Simulation summary

[HSE06+D3] chalcopyrite silver aluminium telluride: bulk modulus in HSE06 = 54 GPa, shear modulus in HSE06 = 17 GPa, Young's modulus in HSE06 = 47 GPa, mean sound speed = 1.984 km/s, shear modulus of the softest plane and direction = 9.9 GPa
[HSE06] α-ferrous orthosilicate: bulk modulus in HSE06 = 136 GPa, shear modulus in HSE06 = 44.7 GPa, Young's modulus in HSE06 = 121 GPa [experimental value: bulk modulus = 134 GPa (fayalite, single crystal, pressure derivative assumed 4, static compression XRD), shear modulus = 51 GPa (300 K), Young's modulus = 141 GPa (296 K, from the bulk modulus and Poisson's ratio measured by Chung)]
[HSE06] Cu2ZnIn2S5 [Cm]: bulk modulus in HSE06 = 68.6 GPa, shear modulus in HSE06 = 28 GPa, Young's modulus in HSE06 = 75 GPa
[HSE06] Gd2Zn(SO4)2(TeO3)2 [P-1]: bulk modulus in HSE06 = 46 GPa, shear modulus in HSE06 = 24 GPa, Young's modulus in HSE06 = 62 GPa
[HSE06] CuMnO2 [C2/m]: bulk modulus in HSE06 = 120 GPa, shear modulus in HSE06 = 46 GPa, Young's modulus in HSE06 = 122 GPa [experimental value: bulk modulus = 116 GPa (monoclinic distorted delafossite, powder, synchrotron XRD in diamond anvil cell)]
[HSE06] CdInAlTe4 [I-4]: bulk modulus in HSE06 = 25.8 GPa, shear modulus in HSE06 = 16 GPa, Young's modulus in HSE06 = 39 GPa
[HSE06] Dy3Ni2Ge3 [Cmcm]: bulk modulus in HSE06 = 103 GPa, shear modulus in HSE06 = 70 GPa, Young's modulus in HSE06 = 171 GPa
[HSE06] chalcopyrite copper aluminum sulfide: bulk modulus in HSE06 = 81 GPa, shear modulus in HSE06 = 36 GPa, Young's modulus in HSE06 = 94 GPa [experimental value: bulk modulus = 94 GPa (chalcopyrite)]
[HSE06] CaRu2As2 [I4/mmm]: bulk modulus in HSE06 = 112.6 GPa, shear modulus in HSE06 = 70 GPa, Young's modulus in HSE06 = 174 GPa
[HSE06+D3] Cu2ZnGeTe4 [I-4]: bulk modulus in HSE06 = 60 GPa, shear modulus in HSE06 = 27 GPa, Young's modulus in HSE06 = 70 GPa, mean sound speed = 2.332 km/s, shear modulus of the softest plane and direction = 16.8 GPa
[HSE06] spinel MgRh2O4: bulk modulus in HSE06 = 195.8 GPa, shear modulus in HSE06 = 66 GPa, Young's modulus in HSE06 = 178 GPa
[HSE06+D3] ordered ZnTe0.5Se0.5 [P-4m2]: bulk modulus in HSE06 = 61 GPa, shear modulus in HSE06 = 27 GPa, Young's modulus in HSE06 = 70 GPa, mean sound speed = 2.435 km/s, shear modulus of the softest plane and direction = 16.6 GPa
[HSE06] BaV3O8 [P21/m]: bulk modulus in HSE06 = 66 GPa, shear modulus in HSE06 = 31 GPa, Young's modulus in HSE06 = 81 GPa
[HSE06] NaCu3F7 [C2/c]: bulk modulus in HSE06 = 60 GPa, shear modulus in HSE06 = 29 GPa, Young's modulus in HSE06 = 76 GPa
[HSE06] KTcO4 [P21/c] (remark: relaxed again to a b axis 8% longer than its try's): bulk modulus in HSE06 = 10 GPa, shear modulus in HSE06 = 6 GPa, Young's modulus in HSE06 = 16 GPa
[HSE06+D3] Sb4Te2S [R-3m] (remark: relaxed again to a c axis 11% shorter than its try's): bulk modulus in HSE06 = 54 GPa, shear modulus in HSE06 = 28 GPa, Young's modulus = 72.3 GPa